When Ti$_{2}$NiLi$_{5}$ (space group I4/mmm) is calculated with MACE-MPA-0 (machine-learned potential), the V/N is 15.6 Å³ per atom.
When perovskite LuGaO$_{3}$ (space group Pnma) is calculated with SevenNet-l3i5 (machine-learned potential), the V/N is 10.9 Å³ per atom.
When Lu$_{6}$In$_{2}$O (space group Fm-3m) is calculated with r2SCAN meta-GGA, the V/N is 23.1 Å³ per atom.
We ran N12-SX on rock-salt ZnTe (space group Fm-3m) and found that its V/N is 22.9 Å³ per atom. Experimentally, ZnTe (F-43m) has a volume of 28.08 Å³/atom (diffraction).
When MgCu$_{2}$SnTe$_{4}$ (space group Amm2) is calculated with DFT (PBEsol), the V/N is 29.3 Å³ per atom.
When Mg$_{2}$SSe (space group Pmmn) is calculated with r2SCAN meta-GGA, the V/N is 18.9 Å³ per atom.
We ran r2SCAN+SOC on Hf$_{2}$NbAl (space group Cmcm) and found that its V/N is 19.2 Å³ per atom.
We ran SevenNet-0+D3(BJ) (machine-learned potential) on Zn$_{2}$CdS$_{3}$ (space group Cmc2$_{1}$) and found that its V/N is 21.2 Å³ per atom.
We ran rVV10 on C$_{14}$H$_{9}$I (space group Pnma) (3 GPa) and found that its V/N is 9.7 Å³ per atom. In the lab, C14H9I (Pnma) at ambient pressure shows a volume of 11.48 Å³/atom (293 K, diffraction).
When Y$_{4}$CoNi$_{3}$Sn$_{2}$ (space group Cm) (-1.5% biaxial strain parallel to (010)) is calculated with PET-MAD-S 1.6 (machine-learned potential), the V/N is 20.1 Å³ per atom.
We ran MACE-MPA-0 (machine-learned potential) on La$_{6}$AgAuO$_{12}$ (space group C2/m) (-1.5% biaxial strain parallel to (001)) and found that its V/N is 15.7 Å³ per atom.
When Zn4InAlO7 (space group P63/mmc) is calculated with DFT (PBEsol), the V/N is 11.5 Å³ per atom.
We ran r2SCAN meta-GGA on MgCd$_{5}$S$_{4}$Te$_{2}$ (space group P3m1) and found that its V/N is 28.1 Å³ per atom.
When Ga$_{2}$Te$_{5}$ (space group Cmc2$_{1}$) (+1.6% strain applied along the [100] axis) is calculated with PET-MAD-S 1.6+D3(BJ) (machine-learned potential), the V/N is 32.3 Å³ per atom.
We ran r2SCAN meta-GGA on H$_{8}$Zn$_{3}$P$_{2}$O$_{12}$ (space group P2$_{1}$/c) and found that its V/N is 8.7 Å³ per atom. As measured, H8Zn3P2O12 (Pnma) has a volume of 9.72 Å³/atom (diffraction).
When Ni$_{3}$AgCu$_{2}$Al$_{2}$ (space group R3m) is calculated with MACE-MPA-0 (machine-learned potential), the V/N is 12.7 Å³ per atom.
When Sr$_{2}$TeSe$_{2}$ (space group I4/mmm) is calculated with LAK, the V/N is 32.3 Å³ per atom.
When Ti$_{2}$SiBiTe$_{2}$ (space group P-4m2) is calculated with optB88-vdW, the V/N is 22.0 Å³ per atom.
When V$_{7}$Ir (space group I4/mmm) is calculated with r2SCAN meta-GGA, the V/N is 13.2 Å³ per atom.
When K2Al2Se3S (space group Pm) is calculated with r2SCAN meta-GGA, the V/N is 31.7 Å³ per atom.
When SbGa$_{3}$P$_{4}$ (space group P3m1) is calculated with PET-MAD-S 1.6 (machine-learned potential), the V/N is 22.6 Å³ per atom.
We ran DFT-LDA on SiSSe (space group P2$_{1}$/c) (+2% strain applied along the [001] axis) and found that its V/N is 23.5 Å³ per atom.
When Mo$_{4}$IrRhCu$_{2}$ (space group P4/mmm) (-4.5% biaxial strain parallel to (001)) is calculated with PET-MAD-S 1.6 (machine-learned potential), the V/N is 13.4 Å³ per atom.
We ran DFT-LDA on MgAu$_{2}$F$_{12}$ (space group P-4m2) (2 GPa) and found that its V/N is 13.3 Å³ per atom.
We ran MACE-MPA-0 (machine-learned potential) on Y$_{2}$Ag$_{2}$HfZrS$_{8}$ (space group C2/m) and found that its V/N is 24.0 Å³ per atom.
When CoN (space group P-6m2) is calculated with MS-PBEl, the V/N is 7.9 Å³ per atom.
When InGe$_{2}$ (space group I4/mmm) is calculated with MACE-MPA-0 (machine-learned potential) (remark: doubtful: it relaxed to a cell whose proportions differ from the given one's by over 8%), the V/N is 22.4 Å³ per atom.
We ran r2SCAN+D3(BJ) on C$_{2}$H$_{6}$Se$_{6}$ (space group P2$_{1}$/c) and found that its V/N is 18.6 Å³ per atom.
When Li$_{2}$CaZrAs$_{4}$ (space group P4mm) (+0.75% biaxial strain parallel to (110)) is calculated with MACE-MPA-0 (machine-learned potential), the V/N is 19.4 Å³ per atom.
When Zr$_{2}$PdSi$_{2}$ (space group C2/m) is calculated with SOGGA, the V/N is 16.6 Å³ per atom.
We ran r2SCAN meta-GGA on Cd2WNbN4 (space group P-6m2) (at 10 GPa) and found that its V/N is 11.2 Å³ per atom.
When Au3AgSn3 (space group Cm) is calculated with DFT (PBEsol), the V/N is 21.5 Å³ per atom.